At the PBEsol level, MoIr3BeSi2 (space group Pnma) shows a G-modulus of 117 GPa and an E-modulus of 307 GPa.
At the r2SCAN level, ScAlTeO6 (space group P-31c) shows a ΔH_f of -2.5 eV/atom.
According to r2SCAN, TlGeTe2 (space group P21/c) has a bulk elastic modulus of 12 GPa.
At the optB86b-vdW level, Ge4SeS7 (space group C2/c) shows a crystallographic density D_x of 3.28 g/cc and an E_hull (compound itself excluded from the hull) of 25 meV/atom.
At the r2SCAN level, the (102) GaGe2 surface (space group I41/amd) shows a surface energy per unit area of 0.7 J/m2.
According to r2SCAN+rVV10, NaInAs2 (space group P-421m) has a ΔH_f of -0.3 eV/atom.
According to r2SCAN, Reuss's bound at 300 K, Ni3Zn (space group Pm-3m) has a r2SCAN-calculated K_Reuss at room temperature of 181.9 GPa.
At the r2SCAN+U, with HSE06's ε∞ level, Na6Cu3Ti2GeO12 (space group P-1) shows a wavenumber of the highest vibrational mode at the Brillouin zone center with TO–LO splitting of 678 cm-1 and a Δn(0) of 2.88.
At the r2SCAN+rVV10 level, cubic Laves phase TaCr2 shows a computed VBM–CBM gap of 0.0 eV.
At the r2SCAN level, Mg2AlNbO6 (space group R3) shows a ΔH_f of -3.0 eV/atom.
According to r2SCAN, the (211) anti-rutile dititanium nitride surface has a vacuum work function of 3.4 eV.
According to r2SCAN, Mn3Fe2 (space group P4132) has a crystallographic density D_x of 7.00 g/cc, an E_hull (compound itself excluded from the hull) of 106 meV/atom, a cohesive energy per atom of 3.70 eV/atom and a density of states at the Fermi level of 0.83 per eV per atom.
According to r2SCAN+U, HgNiO2 (space group R-3m) (temperature: 300, grain: 50) (remark: without scattering by spins) has a largest principal value of the r2SCAN+U BTE lattice thermal conductivity tensor at room temperature of 29.65 W/(m·K), a r2SCAN+U BTE mean phonon thermal conductivity at room temperature neglecting phonon-isotope scattering of 21.91 W/(m·K), a lattice thermal conductivity along the a axis at room temperature from the Boltzmann transport equation with r2SCAN+U of 17.26 W/(m·K), a b-axis κ_L at room temperature from the phonon BTE with r2SCAN+U of 17.26 W/(m·K) and a κ_L along c at room temperature (r2SCAN+U, phonon BTE) of 29.65 W/(m·K).
According to Boltzmann equation in PET-MAD, on a structure that the potential relaxed and DFT didn't, CaCo2O4 (space group P21/m) (temperature: 300) has a κ_C/(κ_P + κ_C) at room temperature (phonon BTE, ML potential) of 1.19 %, a fraction of the scattering of heat-carrying phonons arising from four-phonon (4ph) processes at room temperature in a Boltzmann transport calculation with a machine learning interatomic potential (MLIP) of 3.8 %, a κ-weighted median phonon MFP (MLIP, BTE, 300 K) of 42.3 nm, a κ_L along a at room temperature (MLIP, BTE) of 34.80 W/(m·K), a lattice thermal conductivity κ_b at room temperature from BTE calculations with an ML potential of 32.12 W/(m·K) and a κ_L along c at room temperature (MLIP-BTE) of 14.40 W/(m·K).
According to r2SCAN, PrMo2Si2C (space group P4/mmm) has a mean atomic volume of 16 Å3/atom. Measurements on PrMo2Si2C (P4/mmm) find a volume of 16.01 Å³/atom (295 K, diffraction).
According to HSE06, BaMgZnP2 (space group P3m1) (remark: with a line 80% as strong at 319 cm⁻¹) has a position of the strongest IR peak (HSE06) of 212 cm-1.